Simulation summary

Q: What does HSE06 give for monoclinic S8Ti5 in Pm?
A: The calculated band gap is 0.00 eV.

Q: What does HSE06 give for tetragonal Cs2MgS4Sn in I-4?
A: The calculated band gap is 3.64 eV.

Q: What does HSE06 give for rhombohedral F6MgNa4 in R-3c?
A: The calculated band gap is 8.50 eV.

Q: What does r2SCAN give for tetragonal CeGeSc in I4/mmm?
A: The calculated band gap is 0.00 eV.

Q: What does r2SCAN+rVV10 give for orthorhombic GeTe2Y3 in Immm?
A: The calculated band gap is 0.00 eV.

Task: estimate the HSE06 result for YCo2CmO6 in Pmc21.
Answer: calculated band gap 2.62 eV

Q: What does r2SCAN+rVV10 give for rhombohedral Br3IrTe6 in R-3c?
A: The calculated band gap is 1.28 eV.

Task: estimate the HSE06 result for MnCO3 in P2/c.
Answer: calculated band gap 5.27 eV

Task: estimate the HSE06 result for Co2As2O5 in P-1.
Answer: calculated band gap 3.85 eV

Q: What does HSE06 give for triclinic C4H8CuO6 in P-1?
A: The calculated band gap is 4.17 eV.

Q: What does r2SCAN+U give for Cs7Np3O6Cl12 in I-43d?
A: The calculated band gap is 0.00 eV.

Task: estimate the HSE06 result for CaYON in P4/mmm.
Answer: calculated band gap 1.75 eV

Task: estimate the HSE06 result for monoclinic SrCo2(PO4)2·2H2O in C2/m.
Answer: calculated band gap 4.62 eV

Q: What does HSE06 give for monoclinic Ca3HN3Si in C2/c?
A: The calculated band gap is 3.53 eV.

Task: estimate the HSE06 result for monoclinic AgO15V6 in Cm.
Answer: calculated band gap 0.00 eV

Task: estimate the HSE06 result for orthorhombic BaGa3LaO7 in Cmm2.
Answer: calculated band gap 5.12 eV

Task: estimate the GW (G0W0@r2SCAN) result for hexagonal potassium strontium carbonate fluoride in P-6m2.
Answer: calculated band gap 7.57 eV
Measurements on KSr(CO3)F (P-6m2) find an optical gap of 6.36 eV (single crystal, UV transmission cut-off wavelength).

Q: What does HSE06 give for K3Ce2HfSe6 in C2/m?
A: The calculated band gap is 0.00 eV.

Task: estimate the HSE06 result for monoclinic AuPSr2 in P2_1/m.
Answer: calculated band gap 1.22 eV

Task: estimate the HSE06 result for orthorhombic molybdenum ditelluride in Pmn2_1.
Answer: calculated band gap 0.00 eV
As measured, MoTe2 (2H, P63/mmc) has a band gap of 1.0 eV (indirect, bulk).

Task: estimate the HSE06 result for tetragonal AgBi2O4 in P4/ncc.
Answer: calculated band gap 1.78 eV

Q: What does HSE06 give for Ag2NiCr2Se6 in C2/m?
A: The calculated band gap is 0.00 eV.

Task: estimate the r2SCAN result for tetragonal CaGaMg2 in P4/nmm.
Answer: calculated band gap 0.00 eV

Q: What does HSE06 give for cubic Li8NNaSe3 in Pm-3m?
A: The calculated band gap is 3.18 eV.

Q: What does HSE06 give for rhombohedral Ca2IrRh3 in R-3m?
A: The calculated band gap is 0.00 eV.

Q: What does HSE06 give for SnHPO3 in Cc?
A: The calculated band gap is 4.41 eV.

Q: What does HSE06 give for orthorhombic GaNa2O3Rb in Cmcm?
A: The calculated band gap is 4.31 eV.

Q: What does HSE06 give for Na3Mg2P5O16 in P2/c?
A: The calculated band gap is 6.76 eV.

Q: What does HSE06 give for triclinic tellurium dibromide in P1?
A: The calculated band gap is 1.92 eV.

Task: estimate the HSE06 result for scheelite-type sodium gadolinium tungstate in I-4.
Answer: calculated band gap 5.43 eV

Task: estimate the HSE06 result for monoclinic Al2As4Ca3 in C2/c.
Answer: calculated band gap 1.73 eV

Q: What does HSE06 give for tetragonal AuNPdSr2 in P4/mmm?
A: The calculated band gap is 0.00 eV.